Computed values

compound; symmetry; case; theory; remark; result; experimental value
antiperovskite Cr3GaN; -; -; WC; -; average DOS within approximately ±0.2 eV of the Fermi level 1.010 states/eV per atom; -
orthorhombic Hf2NS; Pmm2; -; MS2; -; "average DOS within approximately ±0.2 eV of the Fermi level 0.465 states/eV per atom; mean carrier speed at the Fermi energy 3.748 10⁵ m/s"; -
SnGe5; I-4m2; -; LDA; -; average DOS within approximately ±0.2 eV of the Fermi level 0.023 states/eV per atom; -
Fe3Sn; P63/mmc; spins ferromagnetic; BLYP; -; "average DOS within approximately ±0.2 eV of the Fermi level 0.599 states/eV per atom; spin polarization near EF 0.65 %; largest atomic spin magnetic moment 2.395 μB"; Fe3Sn (D0_19, P63/mmc): ordered moment = 2.27 μB (for Fe, 77 K)
WC-type MoC; -; -; LAK; -; "average DOS within approximately ±0.2 eV of the Fermi level 0.183 states/eV per atom; mean carrier speed at the Fermi energy 5.967 10⁵ m/s"; -
NiAs-type SnCu; P6_3/mmc; -; PBEsol; -; "average DOS within approximately ±0.2 eV of the Fermi level 0.312 states/eV per atom; mean carrier speed at the Fermi energy 11.52 10⁵ m/s"; -
PtPdNi2; C2/m; +2% uniaxial strain along [100], other dimensions held; BLYP; -; "average DOS within approximately ±0.2 eV of the Fermi level 1.633 states/eV per atom; mean carrier speed at the Fermi energy 2.326 10⁵ m/s; spin polarization near EF -75.58 %; largest atomic spin magnetic moment 0.831 μB; strain energy per atom 4.697 meV atom⁻¹; σ (uniaxial, tension positive) 4.728 GPa"; -
monoclinic Sr2Pd2Mg; C2/c; -; PBEsol; -; average DOS within approximately ±0.2 eV of the Fermi level 0.421 states/eV per atom; -
Ni4AgCuSn2; Pm; +4.5% shear strain between [001] and [010]; PBEsol; -; "average DOS within approximately ±0.2 eV of the Fermi level 0.604 states/eV per atom; strain energy per atom 4.215 meV atom⁻¹; shear stress 2.155 GPa"; -
cubic Li3CrS4; P-43m; -; BLYP; -; "average DOS within approximately ±0.2 eV of the Fermi level 0.501 states/eV per atom; spin polarization near EF 100 %; shear modulus (VRH average) 5.97 GPa; Young's modulus (Voigt–Reuss–Hill average) 15.19 GPa; elastic constant C11 27.77 GPa; elastic constant C12 2.81 GPa"; -
cubic TaV4Mo; F-43m; -; RPBE; doubtful; average DOS within approximately ±0.2 eV of the Fermi level 0.445 states/eV per atom; -
RuNbS4; -; two-dimensional crystal; PW91; -; average DOS within approximately ±0.2 eV of the Fermi level 0.321 states/eV per atom; -
FeS; P63/mmc; at 2 GPa; rSCAN; doubtful; "average DOS within approximately ±0.2 eV of the Fermi level 0.758 states/eV per atom; mean carrier speed at the Fermi energy 3.138 10⁵ m/s"; -
tetragonal Ba2TiVO6; P4/mmm; -; r²SCAN; -; "average DOS within approximately ±0.2 eV of the Fermi level 0.195 states/eV per atom; spin polarization near EF 99.98 %; largest atomic spin magnetic moment 1.027 μB"; -
hexagonal Cu5Co3; P-6m2; at 4 gigapascals; PBE; -; "average DOS within approximately ±0.2 eV of the Fermi level 1.128 states/eV per atom; spin polarization near EF -72.50 %; largest atomic spin magnetic moment 1.626 μB"; -
trigonal In2HfZrSi2; P-3m1; -; WC; -; average DOS within approximately ±0.2 eV of the Fermi level 0.752 states/eV per atom; -
W4N3; I4/mmm; at 4 GPa; revTPSS; -; average DOS within approximately ±0.2 eV of the Fermi level 0.715 states/eV per atom; -
EuS; Fm-3m; -; PBE; doubtful; "average DOS within approximately ±0.2 eV of the Fermi level 0.144 states/eV per atom; spin polarization near EF 87.59 %"; -
cubic LiPtCd2; Fm-3m; constrained to the LiPtIn2 lattice; r²SCAN; -; "average DOS within approximately ±0.2 eV of the Fermi level 0.314 states/eV per atom; mean carrier speed at the Fermi energy 10.65 10⁵ m/s"; -
cubic Li2RhGa; F-43m; (001) biaxial strain, ε = -1.5%; PBEsol; -; "average DOS within approximately ±0.2 eV of the Fermi level 0.325 states/eV per atom; mean carrier speed at the Fermi energy 7.780 10⁵ m/s; mean in-plane stress σ∥ (positive = tensile) -1.462 GPa"; -
monoclinic HfNb2MoN4; Cm; uniaxial strain ε = +1.5% along [001]; LAK; -; average DOS within approximately ±0.2 eV of the Fermi level 0.253 states/eV per atom; -
hexagonal Pd4GeSi; P-6m2; -; PBEsol; -; average DOS within approximately ±0.2 eV of the Fermi level 0.471 states/eV per atom; -
tetragonal perovskite SrRuO3; I4/mcm; -; AM05; -; "average DOS within approximately ±0.2 eV of the Fermi level 0.592 states/eV per atom; spin polarization near EF -15.12 %; largest atomic spin magnetic moment 1.016 μB"; SrRuO3 (Pnma): ordered moment = 1.4 μB (for Ru, neutron powder diffraction)
PtPdSi2; Pmn21; -; PBEsol; -; average DOS within approximately ±0.2 eV of the Fermi level 0.255 states/eV per atom; -
Hf4Si3Ge; P2/m; at 10 GPa; PBEsol; -; average DOS within approximately ±0.2 eV of the Fermi level 0.378 states/eV per atom; -
MoTiS4; -; two-dimensional crystal; PBE; -; average DOS within approximately ±0.2 eV of the Fermi level 0.544 states/eV per atom; -
monoclinic PtPd2NiSi4; Pm; (001) biaxial strain, ε = -2.4%; revPBE; -; average DOS within approximately ±0.2 eV of the Fermi level 0.306 states/eV per atom; -
beta-brass (CuZn); -; -; PBE; -; "average DOS within approximately ±0.2 eV of the Fermi level 0.252 states/eV per atom; mean carrier speed at the Fermi energy 12.85 10⁵ m/s"; -
W3Ge2Si4; C2/m; +3% shear strain between [001] and [010]; r²SCAN; -; average DOS within approximately ±0.2 eV of the Fermi level 0.100 states/eV per atom; -
cubic SrPbDySbO6; F-43m; -; PBE; -; "average DOS within approximately ±0.2 eV of the Fermi level 0.665 states/eV per atom; spin polarization near EF -100 %; largest atomic spin magnetic moment 4.820 μB"; -
tetragonal CrTiCN; P4/mmm; -; PBE; not the ground state; "average DOS within approximately ±0.2 eV of the Fermi level 0.516 states/eV per atom; mean carrier speed at the Fermi energy 3.206 10⁵ m/s; spin polarization near EF 53.87 %; largest atomic spin magnetic moment 2.399 μB"; -
tetragonal BaCaNb2O6; P4/mmm; sheared by +3.6% between the [001] and [110] axes; r²SCAN; -; "average DOS within approximately ±0.2 eV of the Fermi level 0.243 states/eV per atom; strain energy per atom 3.328 meV atom⁻¹; shear stress 2.239 GPa"; -